Calculations on RbNaLi2Se2 (space group P4mm) with PET-OMat-S (machine-learned potential) (remark: without LO-TO splitting) yield a highest zone-center phonon of 381 cm-1.
Calculations on monoclinic SrAl₄S₇ (space group C2/c, no. 15) (under uniaxial strain of +2% in the [010] direction) with r2SCAN yield an energy relative to the unstrained cell of 1.813 meV/atom and a uniaxial stress, positive in tension of 1.187 GPa.
With HSE06, we obtain for trigonal TaWSe₂Te₂ (space group P3m1, no. 156) a density of states within about 0.2 eV of the Fermi level of 0.388 states/eV per atom.
Calculations on monoclinic Sr₂CaZr₃N₆ (space group C2/m, no. 12) with vdW-DF2 yield a theoretical band gap of 0.54 eV.
Calculations on MgTi2W (space group P4/mmm) with LAK yield a volume of 18.3 Å³/atom.
With r2SCAN, we obtain for trigonal Cs₂LiGaCl₆ (space group P-3m1, no. 164) an electron effective mass of 0.84 m_e.
Calculations on CsNa5H4F2 (space group Cmmm) with SevenNet-l3i5 (machine-learned potential) yield a highest zone-centre vibration of the computed cell of 1035 cm⁻¹.
Calculations on Mg2C3 (space group Pnnm) with PBEsol yield a lowest optical phonon at the zone centre (negative if imaginary) of 99.12 cm⁻¹, a mean electronic relative permittivity of 5.637 and a long-wavelength refractive index (mean over directions) of 2.374.
Experiment gives unstrained Sn (Fd-3m) a volume of 34.19 Å³/atom (diffraction). With GFN1-xTB (tight binding), we obtain for α-Sn (space group Fd-3m) (-3% uniaxial strain along [110]) a volume of 34.1 Å³/atom.
Calculations on tetragonal ordered Sn₀.₁₂₅Si₀.₈₇₅ (space group I-42m, no. 121) (at 2 GPa) with r2SCAN yield a theoretical band gap of 0.61 eV.
With PBEsol, we obtain for rhombohedral NaLaHfSnO₆ (space group R3, no. 146) (remark: doubtful) a lattice constant c of 13.93 Å.
With HSE06, we obtain for Rb2HOBr (space group P21/m) (-1% uniaxial strain along [001]) a theoretical band gap of 5.01 eV.
Calculations on orthorhombic In₃NPAs (space group Imm2, no. 44) with PBEsol yield a bulk modulus of 77 GPa.
Calculations on K2NiF4-type Ca₂SiO₄ (under uniaxial strain of +0.8% in the [110] direction) with r2SCAN (remark: without LO-TO splitting) yield a highest zone-center phonon of 732 cm-1.
With WC, we obtain for MoIrSi (space group Imma) a density of states within about 0.2 eV of the Fermi level of 0.554 states/eV per atom.
Calculations on rhombohedral Be₂Pb₅S₄Se₃ (space group R3m, no. 160) with LDA (remark: doubtful: it includes the strain energy of another functional's geometry) yield a formation energy of -0.44 eV/atom.